* GaSbO4 (space group #14): r2SCAN lattice constant a 5.514 Å, lattice constant b 4.626 Å, lattice constant c 5.552 Å, density 6.536 g/cm³, mean distance to the nearest neighbour 1.967 Å, β of the conventional cell 113.6 °; vs experiment: GaSbO4 (tetragonal, P42/mnm): density = 6.54 g/cm³ (powder, experimental density)
* SbN2F5 (space group #71): r²SCAN+D3(BJ) lattice constant a 4.055 Å, lattice constant b 7.541 Å, lattice constant c 8.761 Å, density 3.034 g/cm³, mean distance to the nearest neighbour 1.685 Å
* Li2GeSe2Te (space group #44), biaxial ε_∥ = -1.5%, (001) plane: r2SCAN lattice constant a 4.065 Å, lattice constant b 12.10 Å, lattice constant c 6.222 Å, density 4.037 g/cm³, mean distance to the nearest neighbour 2.434 Å, shortest distance from Te to its first shell of neighbours 2.653 Å
* TiSe (space group #194), -1% axial strain in the [0001] direction: PBEsol lattice constant a 3.370 Å, lattice constant c 6.693 Å, density 6.398 g/cm³, mean distance to the nearest neighbour 2.566 Å, shortest distance from Se to its first shell of neighbours 2.566 Å, longest distance from Se to its first shell of neighbours 2.566 Å; vs experiment: unstrained TiSe (NiAs type, P63/mmc): a = 3.572, c = 6.205 Å (298 K)
* BI3 (space group #176), at a pressure of 2 GPa: HSE06+D3 lattice constant a 6.748 Å, lattice constant c 6.879 Å, density 4.794 g/cm³, mean distance to the nearest neighbour 2.101 Å, shortest distance from B to its first shell of neighbours 2.101 Å, longest distance from B to its first shell of neighbours 2.101 Å; vs experiment: BI3 (P63/m) at ambient pressure: a = 6.991, c = 7.364 Å (diffraction), density = 3.96 g/cm³ (298 K)
* Al4SiC4 (space group #186), biaxial ε_∥ = +1.5%, (0001) plane: HSE06 lattice constant a 3.320 Å, lattice constant c 21.58 Å, density 2.968 g/cm³, mean distance to the nearest neighbour 1.943 Å, shortest distance from C to its first shell of neighbours 1.857 Å, longest distance from C to its first shell of neighbours 2.166 Å; vs experiment: unstrained Al4SiC4 (hexagonal, P63mc): density = 3.03 g/cm³; unstrained Al4SiC4 (hexagonal wurtzite-type Al4SiC4, P63mc): a = 3.281, c = 21.704 Å (single crystal, XRD and TEM)
* MgCuZnCdSe4 (space group #82): r2SCAN lattice constant a 5.823 Å, lattice constant c 11.52 Å, density 4.944 g/cm³, mean distance to the nearest neighbour 2.459 Å, shortest distance from Se to its first shell of neighbours 2.402 Å, longest distance from Se to its first shell of neighbours 2.638 Å
* NaYRuH6 (space group F-43m), -1.6% biaxial strain in the (111) plane: r2SCAN lattice constant a 6.942 Å, density 4.349 g/cm³, mean distance to the nearest neighbour 1.858 Å, shortest distance from Na to its first shell of neighbours 2.434 Å, longest distance from Na to its first shell of neighbours 2.478 Å, strain normal to the (111) plane 0.968 %
* ilmenite-type MgSiO3: r2SCAN lattice constant a 4.730 Å, lattice constant c 13.53 Å, density 3.813 g/cm³, mean distance to the nearest neighbour 1.810 Å, mean distance from Si to its 6 nearest neighbours 1.797 Å; vs experiment: a = 4.729, c = 13.561 Å (single crystal, single-crystal X-ray diffraction), density = 3.807 g/cm³ (ilmenite, 298 K)
* enargite-type Cu3PS4: r2SCAN lattice constant a 7.221 Å, lattice constant b 6.290 Å, lattice constant c 6.038 Å, density 4.237 g/cm³, mean distance to the nearest neighbour 2.155 Å, shortest distance from S to its first shell of neighbours 2.081 Å; vs experiment: a = 7.282, b = 6.339, c = 6.075 Å (diffraction, on the paper's own axes)
* CaAlSi (space group #74): PBEsol lattice constant a 5.382 Å, lattice constant b 5.482 Å, lattice constant c 7.709 Å, density 2.778 g/cm³, mean distance to the nearest neighbour 2.859 Å
* GeF4 (space group I-43m), at 1 GPa: HSE06+D3 lattice constant a 5.310 Å, density 3.296 g/cm³, mean distance to the nearest neighbour 1.689 Å, shortest distance from Ge to its first shell of neighbours 1.689 Å, longest distance from Ge to its first shell of neighbours 1.689 Å; vs experiment: GeF4 (I-43m) at ambient pressure: a = 5.485 Å (diffraction), density = 3.148 g/cm³ (solid)
* KTbS2 (space group #166): PBEsol lattice constant a 4.014 Å, lattice constant c 21.71 Å, density 4.311 g/cm³, mean distance to the nearest neighbour 2.848 Å, mean distance from Tb to its 6 nearest neighbours 2.744 Å; vs experiment: a = 4.051, c = 21.87 Å (α-NaFeO2 type, X-ray diffraction)
* LiMgBN2 (space group #119): r2SCAN lattice constant a 3.770 Å, lattice constant c 8.858 Å, density 1.848 g/cm³, mean distance to the nearest neighbour 1.634 Å, mean distance from Li to its 4 nearest neighbours 2.080 Å; vs experiment: LiMgBN2 (tetragonal): density = 1.81 g/cm³ (X-ray density)
* HgZn3STe3 (space group #156): r2SCAN lattice constant a 4.270 Å, lattice constant c 14.12 Å, density 6.046 g/cm³, mean distance to the nearest neighbour 2.563 Å
* CsK4H5 (space group #12), biaxial ε_∥ = -1.5%, (001) plane: r2SCAN lattice constant a 13.42 Å, lattice constant b 4.029 Å, lattice constant c 10.18 Å, density 2.032 g/cm³, mean distance to the nearest neighbour 2.785 Å, shortest distance from Cs to its first shell of neighbours 3.049 Å